First-principles data

Rh4Co5Ni [P-6m2], [11-20] axis strained uniaxially by +2%
functional: BEEF-vdW
magnetic moment: 1.07 Bohr magnetons per atom

BiSbTe2O7 [C2/c]
functional: r²SCAN
directionally averaged hole effective mass (harmonic mean): 1.375 m₀
configurational energy (C2 ordering taken as zero): 6.900 meV per atom

NbFe2 [Fd-3m]
functional: r2SCAN+rVV10
electronic DOS in a window of about ±0.2 eV centered on the Fermi energy: 1.146 states/eV per atom
DOS spin polarization near EF: 31.75 %
largest on-site spin moment: 2.166 Bohr magnetons

SnGe3S4 [Pmmm]
functional: MACE-MPA-0 (machine-learned potential)
V/N: 21.5 Å^3/atom

titanium (Ti) [Fm-3m]
functional: r²SCAN
V/N: 17.4 Å^3/atom
experimental value: Ti (P63/mmc): volume 17.66 Å³/atom (diffraction)

CsCl-type AlY
functional: GGA-PBEsol
c44: 70.79 GPa
νH: 0.265

Hf2VRu [P4/mmm], on the lattice of Hf2TaRu
functional: DFT-LDA
electronic DOS in a window of about ±0.2 eV centered on the Fermi energy: 1.321 states/eV per atom
avg. Fermi velocity vF: 3.093 10⁵ m/s

germanium ditelluride (GeTe2) [P4_12_12]
functional: PBEsol+D3(BJ)
me*: 0.55 m₀

ordered ZnSe0.125Te0.875 [Pmm2]
functional: GGA-PBEsol
remark: doubtful
589 nm extinction coefficient: 0.247
193 nm extinction coefficient: 2.529

Pt7Ni5 [Pmm2], -1% biaxial strain in the (010) plane
functional: GGA-PBEsol
unit-cell parameter a: 2.668 Å
unit-cell edge length b: 8.088 Å
c lattice constant: 7.326 Å
crystallographic density Dx: 17.43 g/cm3
mean nearest-neighbour (NN) spacing: 2.556 Å
minimum distance from Ni to its nearest neighbors: 2.524 Å

MnPdPtO6 [P-31m]
functional: HSE
remark: not the ground state
largest on-site spin moment: 3.185 Bohr magnetons

ordered Zr0.5Ti0.25Hf0.25S2 [P-3m1]
functional: rev-vdW-DF2
crystallographic density Dx: 4.300 g/cm3
mean nearest-neighbour (NN) spacing: 2.527 Å
unit-cell parameter a: 3.586 Å
c lattice constant: 23.07 Å
avg. NN distance at the Hf site (6 neighbors): 2.537 Å

orthorhombic dinickel silicide, under biaxial strain of -1.5% in the (100) plane
functional: r²SCAN
remark: doubtful
energy relative to the unstrained structure: 4.684 meV per atom

Ca3Ir2O6 [R-3c], on the lattice of Ca3Co2O6
functional: HSE
calculated electronic band gap: 1.40 eV

C6H16O14 [P-1], at 8 GPa
functional: HSE06+D3
longest H bond length in the first coordination shell: 1.020 Å
volume change: -14.42 %

LiMnPO5 [P-1]
functional: r²SCAN
V/N: 9.9 Å^3/atom

Mn3Zn11 [Immm], under biaxial strain of -2% in the (001) plane
functional: r²SCAN
electronic DOS in a window of about ±0.4 eV centered on the Fermi energy: 0.347 states/eV per atom
DOS spin polarization near EF: -37.40 %
largest on-site spin moment: 3.839 Bohr magnetons

TiCr5In2 [P-4m2]
functional: PET-OMat-S (machine-learned potential)
V/N: 14.7 Å^3/atom

Bi2RuAlO6 [R-3]
functional: MACE-MPA-0 (machine-learned potential)
remark: without LO-TO splitting
highest optical phonon frequency at Γ: 578 cm-1

MgScNO [Pbcm]
functional: r²SCAN
me*: 0.67 m₀

Ti2SnP [P6_3/mmc]
functional: r²SCAN
crystallographic density Dx: 5.647 g/cm3
mean nearest-neighbour (NN) spacing: 2.536 Å
unit-cell parameter a: 3.499 Å
c lattice constant: 13.62 Å
avg. NN distance at the P site (6 neighbors): 2.415 Å

Hf2ZrTaW4Si4 [Amm2]
functional: GGA-PBEsol
V/N: 15.7 Å^3/atom

PtAu4Mg4 [I4/mmm]
functional: PET-MAD-S 1.6 (machine-learned potential)
remark: without LO-TO splitting
highest optical phonon frequency at Γ: 331 cm-1

calcium fluorosilicate (CaSiF6) [R-3], +2% axial strain along [0001] at fixed cross-section
functional: GGA-PBEsol
remark: doubtful: the pseudopotential, basis or grid may have caused an error
energy relative to the unstrained structure: 0.149 meV per atom

Y2Ru3Au [R-3m]
functional: r²SCAN
crystallographic density Dx: 10.26 g/cm3
mean nearest-neighbour (NN) spacing: 2.809 Å
unit-cell parameter a: 5.280 Å
c lattice constant: 13.64 Å
avg. NN distance at the Au site (6 neighbors): 2.737 Å

CaCo5 [P6/mmm]
functional: SevenNet-l3i5 (machine-learned potential)
Voigt–Reuss–Hill shear modulus: 37.64 GPa
E_VRH: 102.2 GPa
c11: 149.5 GPa
c12: 98.31 GPa
c13: 91.55 GPa
c33: 238.5 GPa

Mg4RhPd2Ag [R-3m], +3% biaxial strain in (11-20), no Poisson relaxation
functional: vdW-DF2
electronic DOS in a window of about ±0.2 eV centered on the Fermi energy: 0.423 states/eV per atom

Ba2Au3 [R-3m]
functional: r²SCAN
formation energy from the elements: -0.80 eV/atom

Sc3Cu4 [I4/mmm]
functional: BLYP
remark: doubtful: it includes the strain energy of another functional's geometry
formation energy from the elements: -0.23 eV/atom

Cd4Bi3SbO14 [C2/m]
functional: r²SCAN
V/N: 13.5 Å^3/atom

LaInS3 [Cmc2_1]
functional: r2SCAN+D3(BJ)
calculated electronic band gap: 2.10 eV

GdScPb [I4/mmm]
functional: GGA-PBEsol
crystallographic density Dx: 8.452 g/cm3
mean nearest-neighbour (NN) spacing: 3.113 Å
unit-cell parameter a: 4.436 Å
c lattice constant: 16.35 Å
avg. NN distance at the Pb site (9 neighbors): 3.151 Å